{"formula": "strontium lead oxide (SrPbO2)", "sg": "C2/c", "xc": "r²SCAN", "formation energy [eV per atom]": -2.1}
{"formula": "LaGdO3", "sg": "P3m1", "xc": "r²SCAN", "largest atomic moment [μB]": 6.85, "magnetisation [T]": 0.00, "lead of parallel spins over the best other order [meV per magnetic atom]": -1}
{"formula": "BaAgBi intermetallic", "sg": "P63/mmc", "xc": "PBE", "density [g/cm³]": 7.37, "energy above competing phases [meV/atom]": -83, "cohesive energy [eV/atom]": 3.00, "states at Fermi level [per eV per atom]": 0.021}
{"formula": "sodium scandium fluoride (NaScF4)", "sg": "P3", "xc": "r²SCAN", "bulk modulus [GPa]": 93}
{"formula": "cerium platinum arsenide (Ce2PtAs2)", "sg": "P63/mmc", "xc": "r²SCAN", "magnetic moment [μB per atom]": 0.0}
{"formula": "cesium silver arsenide (CsAg2As)", "sg": "I41/amd", "xc": "r²SCAN", "shear modulus [GPa]": 5, "Young's modulus [GPa]": 14}
{"formula": "platinum fluoride (PtF3)", "sg": "R-3", "xc": "r²SCAN", "volume [Å³ per atom]": 13}
{"formula": "potassium platinum ruthenium oxide (K2PtRuO6)", "sg": "Imma", "xc": "r²SCAN", "magnetic moment [μB per atom]": 0.0}
{"formula": "thallium chromium selenide (TlCr5Se8)", "sg": "C2/m", "xc": "r2SCAN fit to orders, Monte Carlo", "Curie temperature by the fit to orders [K]": 150}
{"formula": "dysprosium nickel indium germanide (Dy4Ni2InGe4)", "sg": "C2/m", "xc": "r²SCAN", "remark": "4f levels left out", "computed band gap [eV]": 0.0}
{"formula": "yttrium magnesium hydride (Y3MgH4)", "sg": "P4/mmm", "xc": "r²SCAN", "remark": "the magnetic order is undecided", "largest atomic moment [μB]": 0.17, "magnetisation [T]": 0.02, "size of the spin polarisation at Fermi level [%]": 14, "lead of parallel spins over the best other order [meV per magnetic atom]": 1}
{"formula": "cesium chromium titanium chloride (Cs2CrTiCl6)", "sg": "C2/m", "xc": "r2SCAN+U+rVV10", "remark": "the magnetic order is undecided", "magnetic moment [μB per atom]": 0.0}
{"formula": "lithium manganese vanadium fluoride (LiMnVF6)", "sg": "P321", "xc": "r2SCAN+U", "formation energy [eV per atom]": -3.1}
{"formula": "neodymium hafnium nitride (NdHfN2)", "sg": "R-3m", "xc": "PBE", "bulk modulus [GPa]": 195}
{"formula": "mercury gold sulfide (Hg3Au2S4)", "sg": "I222", "xc": "r2SCAN+rVV10", "density [g/cm³]": 8.45, "cohesive energy [eV/atom]": 2.61}
{"formula": "barium hafnium selenide (Ba2HfSe4)", "sg": "Cmce", "xc": "r2SCAN+D3", "volume [Å³ per atom]": 31}
{"formula": "palladium oxide (PdO2)", "sg": "Pnma", "observed": "PdO2 (rutile, P42/mnm): density = 7.44 g/cm³ (powder, pycnometric)", "xc": "PBE", "density [g/cm³]": 6.70, "energy above competing phases [meV/atom]": 23, "cohesive energy [eV/atom]": 3.66}
{"formula": "iron niobium vanadium oxide (FeNbV2O8)", "sg": "Cmmm", "xc": "r2SCAN+U", "density [g/cm³]": 5.00, "energy above competing phases [meV/atom]": 29}
{"formula": "lead aluminum bromide (Pb2AlBr7)", "sg": "P31m", "xc": "a fit to the RPA's screening (on r2SCAN's bands)", "inverse range of the screening [Å⁻¹]": 1.14}
{"formula": "Pb2MnNbO6", "sg": "P21/c", "xc": "r2SCAN+rVV10", "magnetic moment [μB per atom]": 0.0}
{"formula": "Cu2GeSe3", "sg": "Cc", "observed": "formation enthalpy = -173.9 kJ/mol (powder, 298 K, EMF with a solid Cu+ electrolyte)", "xc": "r²SCAN", "formation energy [eV per atom]": -0.3}
{"formula": "Mn2O3", "sg": "Imm2", "observed": "Mn2O3 (bixbyite, Ia-3): density = 5.027 g/cm³ (X-ray density from cell volume, diffraction)", "xc": "r2SCAN+U", "density [g/cm³]": 4.82, "energy above competing phases [meV/atom]": 82, "states at Fermi level [per eV per atom]": 0.08}
{"formula": "potassium silver oxide (KAgO2)", "sg": "Imma", "xc": "r2SCAN+rVV10", "magnetic moment [μB per atom]": 0.0}
{"formula": "(Se5S3)(Br2)2", "sg": "Cm", "xc": "r2SCAN+D4", "formation energy [eV per atom]": 0.0}
{"formula": "MoSi2-type AlCr2", "case": "NM calculation", "observed": "AlCr2 (I4/mmm): density = 5.633 g/cm³ (X-ray)", "xc": "r²SCAN", "density [g/cm³]": 5.87, "cohesive energy [eV/atom]": 3.49, "states at Fermi level [per eV per atom]": 0.86}
{"formula": "Y5Cu4Si4Br2", "sg": "P-3m1", "xc": "PBE", "density [g/cm³]": 4.84, "energy above competing phases [meV/atom]": -16, "cohesive energy [eV/atom]": 4.66, "states at Fermi level [per eV per atom]": 0.64}
{"formula": "zinc cobalt selenide (ZnCoSe2)", "sg": "R3m", "xc": "r²SCAN", "magnetic moment [μB per atom]": 0.0}
{"formula": "scandium iridium silicide (ScIr3Si2)", "sg": "Imma", "case": "NM calculation", "xc": "r²SCAN", "volume [Å³ per atom]": 16}
{"formula": "Ba2Ag9Al8 intermetallic", "sg": "R-3m", "xc": "r²SCAN", "formation energy [eV per atom]": -0.2}
{"formula": "iron gallium nitride (FeGa4N5)", "sg": "Cmc21", "xc": "r2SCAN+rVV10", "density [g/cm³]": 5.95, "energy above competing phases [meV/atom]": 23, "cohesive energy [eV/atom]": 4.69}
{"formula": "Lu2OSe2", "sg": "P21/m", "xc": "r2SCAN+rVV10", "computed band gap [eV]": 2.2}
{"formula": "FeB2O4", "sg": "P-1", "xc": "r2SCAN+U", "volume [Å³ per atom]": 8}